Simulation summary

1. aluminium sulphide [Cc, #9], at 600 K: DFT-r2SCAN a-axis lattice thermal conductivity of a single 100 nm grain 4.1 W/mK, single-grain lattice thermal conductivity κl (b axis, 100 nm grain) 3.2 W/mK, intragranular κ_lat along the c axis (grain size 100 nm) 4.3 W/mK
2. HfSnS₄ [P2/m, #10]: r2SCAN+rVV10 u_rms(Hf) along a at 298 K 0.095 Å, rms displacement of Hf along the b axis at 298 K 0.089 Å, Hf c-axis RMS displacement at 298 K 0.151 Å, u_rms(Sn) along a at 298 K 0.095 Å, rms displacement of Sn along the b axis at 298 K 0.081 Å, Sn c-axis RMS displacement at 298 K 0.157 Å
3. beta-LiSn: PBEsol+SOC electron-phonon coupling parameter λep 0.41, percentage of the electron-phonon coupling constant λ from the three lowest branches 14 %, superconducting transition temperature 0.23 K, anisotropic superconducting transition temperature 0.22 K, McMillan Tc 0.27 K, critical temperature Tc estimated with the Allen–Dynes equation 0.27 K
4. rutile NiF2 [P42/mnm], at 600 K: r2SCAN+U frequency at 50% cumulative lattice thermal conductivity 108 cm⁻¹, frequency at 90% cumulative lattice thermal conductivity 227 cm⁻¹
5. Sm₃CuSiS₇ [P6₃, #173]: DFT-r2SCAN electronic contribution to the dielectric constant 6.85, ionic permittivity 7.85, optical index n 2.62, optical birefringence 0.069, R (below Eg) 0.200, electronic polarizability αe 39.7 Å³ per formula unit
6. AgZn2GaSe4 [Pm], at 300 K: DFT-r2SCAN frequency at 50% cumulative lattice thermal conductivity 43 cm⁻¹, frequency at 90% cumulative lattice thermal conductivity 106 cm⁻¹
7. glauberite (sodium calcium sulfate): DFT-r2SCAN mean on-site interatomic force constant (IFC) for Na 43 N/m, mean on-site interatomic force constant (IFC) for Ca 119 N/m, mean on-site interatomic force constant (IFC) for S 1258 N/m, mean on-site interatomic force constant (IFC) for O 361 N/m
8. TlNdMo2O8 [P4/nnc]: DFT-r2SCAN pressure coefficient of the highest-frequency mode 3.4 cm-1/GPa, −∂ln ν/∂ln V for the topmost phonon mode 0.19, minimum of −∂ln ωi/∂ln V over modes with ωi ≥ 50 cm-1 -0.3, K 52 GPa
9. Y₂InSbO₇ [Imma, #74], at 300 K: DFT-r2SCAN frequency at 50% cumulative lattice thermal conductivity 64 cm⁻¹, frequency at 90% cumulative lattice thermal conductivity 263 cm⁻¹
10. pyrochlore dysprosium ruthenate: PBEsol+U band center of the strongest IR absorption 575 cm⁻¹, maximum IR mode intensity 5204 km/mol, total integrated IR intensity 11278 km/mol, maximum polar-mode LO frequency ωLO 690 cm⁻¹
11. sanbornite (barium disilicate), holes: r2SCAN+SOC (remark: The holes are so heavy that they may hop rather than move in bands, which the calculation assumes) Seebeck coefficient α for a doping density of 1e+18/cm³ at 600 K 820 uV/K, Seebeck coefficient α for a doping density of 1e+19/cm³ at 600 K 621 uV/K, Seebeck coefficient α for a doping density of 1e+20/cm³ at 600 K 423 uV/K, Seebeck coefficient α for a doping density of 1e+21/cm³ at 600 K 229 uV/K
12. KPrTe₂ [R-3m, #166]: DFT-HSE06 Seebeck coefficient S of the undoped material at 900 K -198 uV/K
13. kravtsovite (PdAg₂S): HSE06+SOC Seebeck coefficient S of the undoped material at 300 K 2 uV/K, Seebeck coefficient S of the undoped material at 600 K 2 uV/K, Seebeck coefficient S of the undoped material at 900 K 0 uV/K
14. La₃AgSiSe₇ [P6₃, #173]: DFT-r2SCAN E above hull 0.0 meV atom⁻¹, E_coh 4.76 eV/atom, crystallographic density Dx 5.85 g/cm3
15. cesium lead trifluoride [R3c, #161]: DFT-r2SCAN (remark: signs depend on the cell's orientation) lattice contribution to the linear electro-optic coefficient r51 5.30 pm/V, lattice contribution to the linear electro-optic coefficient r22 4.85 pm/V, lattice contribution to the linear electro-optic coefficient r13 5.20 pm/V, lattice contribution to the linear electro-optic coefficient r33 4.52 pm/V
16. HgBeSe2 [I-42d]: DFT-r2SCAN mean longitudinal optical phonon energy 19 meV
17. Mg4Se3S [Pmn21]: r2SCAN+rVV10 and r2SCAN peak electromechanical coupling k² of the shear thickness mode 7.8 %, thin-film piezo coefficient e31f (max.) 0.48 C/m2, maximum energy harvesting figure of merit 3.5 GPa
18. ruthenium tetracarbonyl [Ibam, #72], holes: r2SCAN+SOC maximum power factor per unit relaxation time (PF/τ) at 300 K 12 ×10¹⁰ W/(m K² s), maximum power factor per unit relaxation time (PF/τ) at 600 K 21 ×10¹⁰ W/(m K² s), maximum power factor per unit relaxation time (PF/τ) at 900 K 28 ×10¹⁰ W/(m K² s)
19. Cu2GaAlSe4 [I-42m]: DFT-r2SCAN band center of the strongest IR absorption 332 cm⁻¹, maximum IR mode intensity 687 km/mol, total integrated IR intensity 1553 km/mol, maximum polar-mode LO frequency ωLO 376 cm⁻¹
20. BaCuScTeSe₂ [Cmcm, #63], holes: HSE06+SOC maximum power factor per unit relaxation time (PF/τ) at 300 K 3.8 ×10¹⁰ W/(m K² s), maximum power factor per unit relaxation time (PF/τ) at 600 K 11 ×10¹⁰ W/(m K² s), maximum power factor per unit relaxation time (PF/τ) at 900 K 18 ×10¹⁰ W/(m K² s)
21. CsI3 [Pnma]: r2SCAN+rVV10 (remark: without LO-TO splitting) highest phonon wavenumber at q = 0 (without LO–TO splitting) 151 cm⁻¹ [experimental value: highest zone-centre phonon = 149 cm⁻¹ (far-IR spectroscopy)]
22. potassium manganate(VI) [Pnma, #62]: r2SCAN+U mean phonon frequency 315 cm⁻¹, ΘD from the first moment of the phonon DOS 604 K, widest gap in the phonon density of states 423 cm⁻¹, zero-point vibrational energy (ZPVE) 58.6 meV atom⁻¹, constant-volume specific heat capacity at 298 K 0.704 J g⁻¹ K⁻¹
23. lithium trihydrogen selenite [Pc, #7], n-type conduction: HSE06+SOC Seebeck coefficient α for a doping density of 1e+18/cm³ at 600 K -708 uV/K, Seebeck coefficient α for a doping density of 1e+19/cm³ at 600 K -510 uV/K, Seebeck coefficient α for a doping density of 1e+20/cm³ at 600 K -314 uV/K, Seebeck coefficient α for a doping density of 1e+21/cm³ at 600 K -133 uV/K
24. aluminium oxide [C2/m, #12]: DFT-r2SCAN band center of the strongest IR absorption 486 cm⁻¹, maximum IR mode intensity 1088 km/mol, total integrated IR intensity 3577 km/mol, maximum polar-mode LO frequency ωLO 970 cm⁻¹